Simulation summary

[RPBE] anglesite (lead sulfate): calculated VBM–CBM gap = 4.11 eV
[B3LYP] β-GaS (P63/mmc) (remark: it relaxed far from the starting structure): calculated VBM–CBM gap = 3.25 eV; vs expt.: band gap = 2.5 eV
[TASK] Gd3Ga5O12 (Ia-3d), on the r2SCAN structure: calculated VBM–CBM gap = 5.17 eV; vs expt.: band gap = 5.66 eV (single crystal, spectroscopic ellipsometry and transmittance)
[G₀W₀@r²SCAN, plus r²SCAN's shift by spin-orbit coupling] spinel cadmium indium sulfide, on the r2SCAN structure: calculated VBM–CBM gap = 2.34 eV; vs expt.: band gap = 2.3 eV (thiospinel, powder, UV-vis/NIR diffuse reflectance)
[PBEsol with ACBN0's U's] pyrite-type platinum diarsenide, on the r2SCAN structure: calculated VBM–CBM gap = 0.00 eV; vs expt.: band gap = 0.5 eV (ceramic, thermal gap, approximate, resistivity vs temperature)
[CAM-B3LYP] pyrochlore Sn2Ta2O7, on the r2SCAN structure: calculated VBM–CBM gap = 5.15 eV
[HISS] lead chromate (P21/c), on the r2SCAN structure: calculated VBM–CBM gap = 3.22 eV; vs expt.: band gap = 2.3 eV
[optB88-vdW] cubic potassium cobalt fluoride: calculated VBM–CBM gap = 0.67 eV
[DD-r²SCANH with spin-orbit coupling] tetragonal CsPb2Br5 (I4/mcm), on the r2SCAN+rVV10 structure: calculated VBM–CBM gap = 4.06 eV; vs expt.: optical gap = 3.8 eV (powder, diffuse reflectance onset)
[HSEsol] LaPdBi (F-43m): calculated VBM–CBM gap = 0.48 eV; vs expt.: band gap = 0.05 eV (polycrystal, Arrhenius slope of high-temperature resistivity)
[HSEsol] CoGa2O4 (Imma): calculated VBM–CBM gap = 2.59 eV; vs expt.: CoGa2O4 (spinel, Fd-3m): optical gap = 3.55 eV (single crystal, pseudo-direct, optical absorption)
[r²SCAN0] HgCdSBr (Cmmm): calculated VBM–CBM gap = 0.00 eV; vs expt.: HgCdSBr (orthorhombic): band gap = 2.41 eV
[DFT-HSE06] RbSb (P212121), on the r2SCAN+rVV10 structure: calculated VBM–CBM gap = 1.12 eV; vs expt.: band gap = 0.88 eV
[revPBE+D3] calcium tetraborate (P21/c): calculated VBM–CBM gap = 6.00 eV
[B3LYP] La10OSe14 (I41/acd): calculated VBM–CBM gap = 2.81 eV
[optB88-vdW] BGSe (Pc): calculated VBM–CBM gap = 1.42 eV; vs expt.: band gap = 2.64 eV
[BLYP] cubic ceria: calculated VBM–CBM gap = 1.77 eV; vs expt.: band gap = 3.2 eV (bulk)
[DFT-r2SCAN] barium copper sulfur fluoride (P4/nmm): calculated VBM–CBM gap = 1.86 eV; vs expt.: optical gap = 3.2 eV (at about 300 K)
[DFT-HSE06] AgPd(IO3)3 (P-1) (remark: it relaxed far from the starting structure): calculated VBM–CBM gap = 3.49 eV
[LC-ωPBE] rubidium tetrachloroaurate (C2/c), on the r2SCAN+rVV10 structure: calculated VBM–CBM gap = 8.49 eV; vs expt.: optical gap = 2.37 eV (layered ABX4 type, monoclinic, powder absorption spectroscopy)
[LAK] CeRu4P12 (Im-3): calculated VBM–CBM gap = 0.45 eV; vs expt.: optical gap = 0.2 eV (filled skutterudite, optical)
[PBE0] CsCl-type CsBr (Pm-3m): calculated VBM–CBM gap = 6.22 eV; vs expt.: band gap = 7.3 eV
[LC-ωPBE] ferroelectric lithium tantalate (R3c), on the r2SCAN structure: calculated VBM–CBM gap = 10.95 eV; vs expt.: band gap = 4.7 eV
[PBE0] cubic cesium lead chloride (Pm-3m): calculated VBM–CBM gap = 3.50 eV